NiCuCs₂As₂ (P1)
functional: PET-OMat-S (machine-learned potential)
energy of mixing from CsCuAs and CsNiAs in the C2/m structure: 13.52 meV/atom

MoRh₂O₆(001) surface (P4₂/mnm), slab thickness = 13.5 Å
functional: r²SCAN
density of states within about 0.2 eV of the Fermi level: 0.333 states/eV per atom

MnK₂H₆(110) surface (Fm-3m), slab thickness = 8.6 Å
functional: HSE
net moment: 0.3 μB/atom

Pb₂SSe (Cmmm)
functional: HSE
calculated widest gap near the Fermi level: 0.784 eV
calculated gap between filled and empty levels: 0.784 eV
experiment: PbS0.5Se0.5 (alloy, Fm-3m): band gap = 0.33 eV (300 K)

Pd2BiTe3 (P-3m1), As substituting for Bi, 1 in 6
functional: r²SCAN
substitution energy: 0.5 eV

CaBaP₂ (P-6m2)
functional: GGA-PBEsol
elastic constant C44: 30.19 GPa
Poisson's ratio (Hill average): 0.259
longitudinal speed of sound in a polycrystal: 4.874 km/s
transverse speed of sound in a polycrystal: 2.780 km/s
elastic Debye temperature: 302.9 K

CuAsTe₃(110) surface (Cmc2₁), slab thickness = 12.4 Å
functional: HSE
calculated smallest direct gap: 0.820 eV

In₂PBi (I-42d), Bi-site Sn (Sn(Bi)), 1 out of 8
functional: vdW-DF-C09
remark: doubtful: it includes the strain energy of another functional's geometry
substitution energy: 0.5 eV

Sn₂Ag₂Au (I4mm)
functional: PET-OMat-S (machine-learned potential)
volume: 22 Å³/atom

Y₆BSe₃S₂(010) surface (C2/m), slab thickness = 17.6 Å
functional: r²SCAN
work function: 2.5 eV

HfZr4NbN6 (P3m1), neutral Zr vacancy (site 3 of 4), 36-atom cell
functional: HSE
density of states within about 0.4 eV of the Fermi level: 0.225 states/eV per atom

Ga4PAs2Sb (P3m1), Sn substituting for Sb (site 1 of 2), 1 in 6
functional: LDA
remark: doubtful: it includes the strain energy of another functional's geometry
substitution energy: 0.4 eV

Rh₄Ir₅(001) surface (I4/mmm), slab thickness = 5.7 Å
functional: vdW-DF
remark: doubtful
density of states within about 0.2 eV of the Fermi level: 1.460 states/eV per atom

TiZr₂GeO₈ (Cmm2), neutral Ge antisite on the Zr site (Ge(Zr)) (site 1 of 2), 24-site supercell, all Δμ = 0 relative to the elemental phases
functional: vdW-DF
remark: doubtful: it includes the strain energy of another functional's geometry
defect formation energy: 6.2 eV

InAuPdLa(11-20) surface (R3m), slab thickness = 9.4 Å
functional: r²SCAN
density of states within about 0.2 eV of the Fermi level: 0.579 states/eV per atom

Zn₂CdMgSeS₃ (Cm)
functional: GGA-PBEsol
mean distance from S to its 4 nearest neighbours: 2.415 Å
mean distance from Se to its 4 nearest neighbours: 2.504 Å